Simulation summary

HSE06 hybrid DFT gives Mg2ZnAs2 (Ibam, no. 72) (remark: doubtful) a calculated electronic band gap of 0.31 eV. HSE06 hybrid DFT gives LaFe2Pb (P63/mmc) a calculated electronic band gap of 0.00 eV. r2SCAN meta-GGA gives SnSi4O9 (C2, no. 5) a calculated electronic band gap of 3.75 eV. PBEsol+DMFT predicts that CoCu3Sn4 (P4/mmm, no. 123) has a calculated electronic band gap of 0.00 eV. HSE06 hybrid DFT predicts that TiRhPdGa (F-43m, no. 216) (cell parameters taken from MnRhPdGa) has a calculated electronic band gap of 0.00 eV. r2SCAN meta-GGA gives RbAsH4 (C2, no. 5) a calculated electronic band gap of 1.99 eV. HSE06 hybrid DFT predicts that AgCu2PTe4 (Fmm2, no. 42) has a calculated electronic band gap of 0.56 eV. HSE06 hybrid DFT predicts that Ba6Ni5O15 (R32) (at 3 GPa) has a calculated electronic band gap of 2.41 eV. r²SCAN+SOC gives NaAu3MnTe4 (P-43m, no. 215) a calculated electronic band gap of 0.00 eV. HSE06 hybrid DFT gives HgGaSbTe (R3m) a calculated electronic band gap of 0.19 eV. HSE12s gives Na2SnF6 (sodium hexafluorostannate) (P-31m, no. 162) a calculated electronic band gap of 8.28 eV. vdW-DF3-opt2 gives CSi4 (I41/amd) a calculated electronic band gap of 0.00 eV. As measured, Si0.8C0.2 (alloy, amorphous) has a band gap of 2.0 eV (film, plasma-deposited from SiH4 and C2H4). HSE06 hybrid DFT gives rhombohedral lanthanum gallate ([0001], [1-100] shear strain component = +5.4%) a calculated electronic band gap of 5.27 eV. When unstrained LaGaO3 (Pnma) is measured, the band gap is 4.4 eV. HSE06 hybrid DFT gives Mg2Cd2HgTe5 (Cm, no. 8) ((001) biaxial strain, ε = +2%) a calculated electronic band gap of 1.62 eV. HSE06 hybrid DFT gives Cd3Y4Fe2 (P2/m, no. 10) (remark: doubtful: it relaxed to a cell whose proportions differ from the given one's by over 8%) a calculated electronic band gap of 0.00 eV. PBEsol+DMFT predicts that CsRbNiC2 (P-6m2) has a calculated electronic band gap of 0.74 eV. PBE0 gives Ca4Zn2As2BiSb (Cm) a calculated electronic band gap of 1.51 eV. HSE06 hybrid DFT gives TiV3In2B2 (P3m1) a calculated electronic band gap of 0.00 eV. TASK predicts that SnZnSSe (P3m1) (+3% biaxial strain in the (0001) plane) has a calculated electronic band gap of 1.63 eV. AM05 gives TiMnCo4 (F-43m) (+3% biaxial strain in the (001) plane, other dimensions held) a calculated electronic band gap of 0.00 eV. HSE06 hybrid DFT gives MoPt2 (Immm, no. 71) ((010) biaxial strain, ε = -1%) a calculated electronic band gap of 0.00 eV. B3PW91 gives C2H8MnN2O4Te2 (P21/c) (at 8 GPa) a calculated electronic band gap of 2.83 eV. HSE06 hybrid DFT gives Mo3AlC2 MAX phase (cell parameters taken from Mo3GaC2) a calculated electronic band gap of 0.00 eV. HSE06 hybrid DFT gives Ti15In6Bi2As (Fmmm) a calculated electronic band gap of 0.00 eV.